First-principles data

r2SCAN run on LuYGaSbO7 (C2/c) finished: shear modulus = 97 GPa, Young's modulus = 246 GPa
r2SCAN run on Si2B3O6N (R32) finished: shear modulus = 50 GPa, Young's modulus = 125 GPa
r2SCAN+U run on alpha-CuMoO4 (P-1) finished: shear modulus = 22 GPa, Young's modulus = 59 GPa
r2SCAN run on PKU-5 (Al4B6O15) finished: shear modulus = 80 GPa, Young's modulus = 195 GPa
r2SCAN run on Ba2Zn2BrF7 (P2_1/m) finished: shear modulus = 28 GPa, Young's modulus = 72 GPa
r2SCAN run on Sc4Hf2Tc3Al3 (P-3m1) finished: shear modulus = 54 GPa, Young's modulus = 143 GPa
r2SCAN+rVV10 run on LiHf3S6 (P-3m1) finished: shear modulus = 31 GPa, Young's modulus = 76 GPa
r2SCAN run on KCaGaNF (P4/nmm) finished: shear modulus = 34 GPa, Young's modulus = 85 GPa
r2SCAN run on Ti2FeNiSn2 (P-4m2) finished: shear modulus = 56 GPa, Young's modulus = 146 GPa
r2SCAN run on Hf2Mo3Si (R-3m) finished: shear modulus = 69 GPa, Young's modulus = 184 GPa
r2SCAN run on Ta2Mo2C3 (C2/m) finished: shear modulus = 143 GPa, Young's modulus = 360 GPa
r2SCAN+rVV10 run on Mg3Zr4N7 (I4/mmm) finished: shear modulus = 164 GPa, Young's modulus = 396 GPa
r2SCAN+rVV10 run on marcasite-type RuSb2 (Pnnm) finished: shear modulus = 90 GPa, Young's modulus = 220 GPa
PBEsol run on ThIrPd2 (P4/mmm) finished: shear modulus = 73 GPa, Young's modulus = 193 GPa
r2SCAN+rVV10 run on Na2SrCu3Sb3 (P63/mcm) finished: shear modulus = 20 GPa, Young's modulus = 52 GPa
r2SCAN run on RuSe2 (Pa-3) finished: shear modulus = 103 GPa, Young's modulus = 252 GPa
r2SCAN run on MgZn4O5 (Imm2) finished: shear modulus = 43 GPa, Young's modulus = 117 GPa
r2SCAN+rVV10 run on Os2TaGa (Fm-3m) finished: shear modulus = 147 GPa, Young's modulus = 378 GPa
r2SCAN run on alpha-Y2Si2O7 finished: shear modulus = 56 GPa, Young's modulus = 148 GPa; vs expt.: Y2Si2O7 (C2/m): shear modulus 65 GPa; Y2Si2O7 (beta (type C), C2/m): Young's modulus 188 GPa (ceramic, 300 K, nanoindentation)
r2SCAN run on CaNb4O8 (Cm) finished: shear modulus = 98 GPa, Young's modulus = 249 GPa
r2SCAN run on HfB2O5 (P2_1/c) finished: shear modulus = 147 GPa, Young's modulus = 367 GPa
r2SCAN run on Ni2ZnGe (Fm-3m) finished: shear modulus = 42 GPa, Young's modulus = 117 GPa
r2SCAN run on HfIrSn (P-62m) finished: shear modulus = 72 GPa, Young's modulus = 190 GPa
PBEsol run on NiGa2 (Fm-3m) finished: shear modulus = 42 GPa, Young's modulus = 112 GPa